DFT results

According to optB88-vdW, trigonal HfSSe (No. 156) (+1.5% shear strain between [0001] and [1-100]) has a computed band gap of 0.57 eV.
According to HSE06@PBE, YTaO4 (P-4m2) (at 4.5 GPa) has a computed band gap of 4.33 eV. As measured, YTaO4 (phase not stated) has an optical gap of 5.1 eV (undoped, absorption and luminescence spectra).
According to GW (G0W0@PBE), hexagonal BiLi3 (No. 194) has a computed band gap of 0.89 eV. As measured, BiLi3 (Fm-3m) has a band gap of 0.7 eV (thermal gap).
According to rVV10, 2H-WTe2 (-0.75% uniaxial strain along [1-100]) has a computed band gap of 0.78 eV. Measurements on WTe2 (1T' monolayer, Pmn21) find a band gap of 0.06 eV (monolayer, film, ARPES).
According to HSE06@PBE, tetragonal SnCdO2 (No. 99) has a computed band gap of 1.12 eV.
According to PBEsol, orthorhombic TiGeSi (No. 22) (+0.5% biaxial strain in the (001) plane) has a computed band gap of 0.00 eV.
According to HSE06@PBE, hexagonal Ba3BPO3 (No. 194) (+1% biaxial strain in the (0001) plane) has a computed band gap of 2.13 eV.
At the HSE06@PBE level, W2SSe3 (P2/m) shows a computed band gap of 1.24 eV.
According to PBE, orthorhombic Zn2La (No. 74) has a computed band gap of 0.00 eV.
According to PBE+D3(BJ), monoclinic Zn2As2O7 (No. 12) (+2.4% biaxial strain in the (010) plane) has a computed band gap of 1.68 eV.
At the PBEsol0 level, trigonal MoWSTe3 (No. 156) (-2% biaxial strain in the (0001) plane) shows a computed band gap of 1.50 eV.
At the vdW-DF-C09 level, orthorhombic TiZrO4 (No. 65) (+1% biaxial strain in the (001) plane, other dimensions held) shows a computed band gap of 2.06 eV. When unstrained TiZrO4 (alloy, Pbcn) is measured, the band gap is 3.65 eV (diffuse reflectance at room temperature).